Computed values

compound, space group, case, theory, result, experimental value
Al4C4Th, P-3m1, -, r2SCAN, E_form of the lowest-energy stoichiometric antisite pair 2.24 eV, -
AlO3Y, R-3c, (11-20) surface, r2SCAN, specific surface energy 1.5 J/m2, -
GeRuSm, Pnma, (101) surface, r2SCAN, specific surface energy 1.1 J/m2, -
As3In4S, I-42m, -, r²SCAN+rVV10, elongation of the crystal's equilibrium form 1.15; equilibrium crystal shape (ECS) flatness 1; area fraction of the dominant facet family in the Wulff shape 35 %; Wulff-averaged surface energy 0.45 J/m2; formation energy E_f of 5 nm NPs -0.235 eV/atom; Wulff shape sphericity Ψ 0.95, -
Ga3S7W2, P-6, "(0001) surface, against: water", "band alignment (HSE06, as a correction to r²SCAN+rVV10)", HSE06 driving force for photocatalytic H₂ evolution at pH 7 0.32 eV; OER driving force of photogenerated holes at pH 7 from HSE06 0.44 eV; limiting overpotential available for splitting neutral water on the most stable crystal face at the HSE06 level 0.32 eV, -
BaCs2Hf2O6, I4/mmm, -, r2SCAN, enthalpy of formation -3.0 eV/atom, -
GeNi2, P-62m, -, r2SCAN, net magnetic moment μ 0.0 μB/atom, -
KBeVO4, I-4, -, DD-r²SCANH, theoretical band gap 6.9 eV, -
Ga4Sc2Y, I4/mmm, -, r2SCAN, net magnetic moment μ 0.0 μB/atom, -
cubic Hf3N4, -, -, HSE06, theoretical smallest direct gap 1.95 eV; theoretical E_gap with SO coupling 1.83 eV; D_calc 13.08 g/cm³; E_hull (compound itself excluded from the hull) 84 meV atom⁻¹, "band gap 1.8 eV (at an unstated temperature, by x-ray absorption and emission), band gap 2.05 eV (soft X-ray absorption and emission spectroscopy), density 13.06 g/cm³ (cubic (c-Hf3N4))"
FO5SSb, P21/c, -, HSE06, theoretical smallest direct gap 4.47 eV, -
Mn2CoAlC, P4/mmm, -, r2SCAN, theoretical band gap 0.0 eV, -